Benchmark for LiCeGe2 (Pnma)

### Volume
| source | value | notes |
|---|---|---|
| r2SCAN meta-GGA | 20.99 Å³/atom | calculated |
| expt. | 20.87 Å³/atom | 200 K, diffraction |